First-principles data

As measured, Sr2Bi3 (Pnna) has a = 15.631, b = 6.793, c = 6.599 Å (diffraction, on the paper's own axes). r2SCAN meta-GGA gives the Sr-Bi compound Sr2Bi3 (space group Pnna) (a > b > c setting) (remark: without dispersion, so weakly bound layers or chains may lie too far apart) an a of 15.701 Å, a b of 6.850 Å and a cell parameter along the c axis of 6.653 Å.
When Rh2As (Fm-3m) is measured, a = 5.675 Å (α, anti-CaF2 type (C1)). r2SCAN meta-GGA gives alpha-Rh2As an a of 5.692 Å.
Measurements on HgCd2 (I4/mmm) find a = 3.965, c = 8.607 Å (MoSi2 type). RPBE gives the Hg-Cd compound HgCd2 (space group I4/mmm) an a of 4.152 Å and a cell parameter along the c axis of 8.946 Å.
r²SCAN+rVV10 gives polar orthorhombic ZrO2 (space group 29) with cation-site Al at 6.25% and compensating O vacancies on 1.56% of the O sublattice ((111) film, 0% biaxial strain, one Zr30Al2O63 SQS) (remark: not checked against measurements) a lattice constant a of 5.264 Å, a lattice parameter b of 5.045 Å and a cell parameter c of 5.059 Å.
r2SCAN meta-GGA predicts that planar-constrained hexagonal h-GaN with 33.3% of the cations replaced by Yb (zero stress, one Ga32Yb16N48 special quasirandom structure (SQS)) (remark: not checked against measurements) has a lattice constant a of 3.519 Å and a cell parameter c of 4.746 Å.
HSE06 hybrid DFT gives wurtzite Ga0.75Sc0.25N alloyed with In at 12.5% of the cation sites (zero stress, one Ga30Sc12In6N48 special quasirandom structure (SQS)) (remark: not checked against measurements) a lattice constant a of 3.315 Å and a cell parameter c of 5.270 Å.
HSE06 hybrid DFT gives ZnO in the wurtzite structure with 6.25% of its O atoms removed without charge compensation (Zn48O45 periodic cell, no epitaxial constraint, relaxed lattice) (remark: not checked against measurements) a lattice constant a of 3.224 Å and a cell parameter c of 5.176 Å.
r²SCAN+rVV10 gives wurtzite AlN alloyed with Mg and Ta at 16.7% and 8.33% of the cation sites, respectively ((0001) film, +3% biaxial strain, one Al36Mg8Ta4N48 SQS) (remark: not checked against measurements) a lattice constant a of 3.275 Å and a cell parameter c of 4.886 Å.